Compound, Space group, Case, Theory, Remark, Result, experimental value
Ba2Ge2Se5, #62, -, DFT (r2SCAN), -, shear modulus of elasticity 15 GPa; Young's modulus 38 GPa, -
YZrCo6, R3m, -, DFT (r2SCAN), -, density 7.94 g cm⁻³; signed distance to the hull of all other phases (positive above) 46 meV/atom; cohesive energy (E_coh) 4.90 eV/atom; D(EF) 1.08 per eV per atom, -
LaPrCr2O6 (010), #26, -, r2SCAN+rVV10, 4f levels left out, electron affinity χ from a semilocal functional 2.52 eV; semilocal ionisation potential IP = E_vac − EV 4.99 eV, -
TbRh2Ge2, #139, -, DFT (r2SCAN), -, atomic volume 17.4 Å^3/atom, volume 17.43 Å³/atom (diffraction)
Ni4Pt4Ga, I4/mmm, (301) surface, RPBE, -, E_ads(C) from RPBE 2.088 eV; RPBE adsorption energy of CH3 0.63 eV; C adsorption energy minus CH3 adsorption energy (RPBE) 1.46 eV, -
LaRhZn, #62, -, r2SCAN+rVV10, -, density 8.42 g cm⁻³; signed distance to the hull of all other phases (positive above) 6 meV/atom; cohesive energy (E_coh) 4.59 eV/atom; D(EF) 0.48 per eV per atom, -
MnFe3Al4, #123, -, DFT (r2SCAN), -, atomic volume 12.8 Å^3/atom, -
BaSr4O5, #87, -, DFT (r2SCAN), -, magnetic moment 0.00 Bohr magnetons per atom, -
AgW23N48, #5, -, DFT (r2SCAN), -, atomic volume 20.3 Å^3/atom, -
Ca2Ga2O5, #46, -, "a hybrid's calculation of manganese's light (HSE06 ΔSCF on r2SCAN+U's structure, scaled to measurement)", -, luminescence energy of divalent manganese 1.875 eV, -
HgSb2, P-3m1, -, DFT (r2SCAN), -, magnetic moment 0.00 Bohr magnetons per atom, -
cubic CoGe, -, -, "r2SCAN, with faces that a learned potential relaxed and DFT didn't", -, "E_f (5 nm NP, from slabs relaxed by MLIP, not DFT) 0.141 eV/atom", -
BiTa3O9, #11, -, DD-RSH-CAM with spin-orbit coupling, -, calculated band gap 4.79 eV, -
L12 YIn3 (111), -, -, DFT (r2SCAN), -, WF 4.00 eV, -
AgZn2InTe4, #82, neutral V_{Te} defect, r2SCAN+rVV10, -, net moment change per monovacancy (ΔM_vac) 0.00 μ_B, -
Pb15CuZr16O48, #1, -, DFT (r2SCAN), -, shear modulus of elasticity 60 GPa; Young's modulus 153 GPa, -
LaY31Ag32, Im-3m, temperature: 1200, "PET-MAD, by classical dynamics", -, "average linear CTE (300–1200 K, MD with a universal MLIP) 15.8 ×10⁻⁶ K⁻¹", -
BiMgO3, #146, -, DD-RSH-CAM with spin-orbit coupling, -, calculated DD-RSH-CAM minimum direct gap minus fundamental gap 0.72 eV, -
CaYAlO4, #160, -, DFT (r2SCAN), -, magnetic moment 0.00 Bohr magnetons per atom, -
Hf3Ge, P42/n, -, RPBE, −2.94 eV on another face, RPBE adsorption energy of CO -1.953 eV, -
K6Pb2O5, #2, -, hybrid DFT (HSE06), -, calculated band gap 3.09 eV, -
SrAs2O6, #162, -, derived from a search for surface states (r2SCAN), may differ on a face or cut of like energy, fraction of the bulk semilocal band gap retained at the surface 83 %, -
CuTi32O4N12, R-3m, no spin, DFT (r2SCAN), -, density 4.95 g cm⁻³; cohesive energy (E_coh) 5.93 eV/atom; D(EF) 0.738 per eV per atom, -
BiTiNbO6, #33, -, DFT (r2SCAN), -, high-frequency dielectric constant ε∞ (r2SCAN) 6.51, -
MnFe3In2, Cmmm, -, DFT (r2SCAN), -, atomic volume 15.4 Å^3/atom, -
Ta2VB4, #71, -, DFT (PBEsol), -, atomic volume 9.7 Å^3/atom, -
V5Al2C3, R-3m, (01-12) surface, DFT (r2SCAN), -, WF 4.28 eV, -
CeBi3Se6, #11, -, r2SCAN+rVV10, -, density 7.10 g cm⁻³; signed distance to the hull of all other phases (positive above) 5 meV/atom; cohesive energy (E_coh) 3.70 eV/atom, -
Ca2NdNbO6, #7, -, hybrid DFT (HSE06), 4f levels left out, calculated minimum vertical gap between the valence and conduction bands 5.38 eV; calculated electronic band gap Eg with SOC included 5.25 eV, -
W7MoSe16 (0001), #187, -, the study of adsorption in HSE06+D4 (starting from r2SCAN+rVV10's structures), on one of two sides that nearly tie, adsorption energy E_ads of CO calculated using HSE06 with the D4 dispersion correction -0.13 eV, -
Hf4Co2In5 (10-1), #10, -, the study of adsorption in HSE06+D4 (starting from r2SCAN's structures), -, adsorption energy of oxygen from HSE06 with the D4 dispersion correction -1.85 eV, -
Cs2Hg3Se4, #72, face: (1 0 1), "a learned potential, on slabs that it relaxed and DFT didn't", -, "⟨γ⟩_Wulff (MLIP-relaxed slabs, not DFT-relaxed) 0.30 J/m²; Wulff area fraction of the main facet family from slabs relaxed with a machine-learning potential but not with DFT 39 %; Wulff shape flatness (MLIP-relaxed slabs, no DFT relaxation) 1.19; Wulff shape elongation (MLIP-relaxed slabs, no DFT relaxation) 1.236; Wulff shape sphericity (MLIP-relaxed slabs, no DFT relaxation) 0.94; area fraction of {101} facets in the Wulff shape (MLIP-relaxed slabs, no DFT relaxation) 0.00 %", -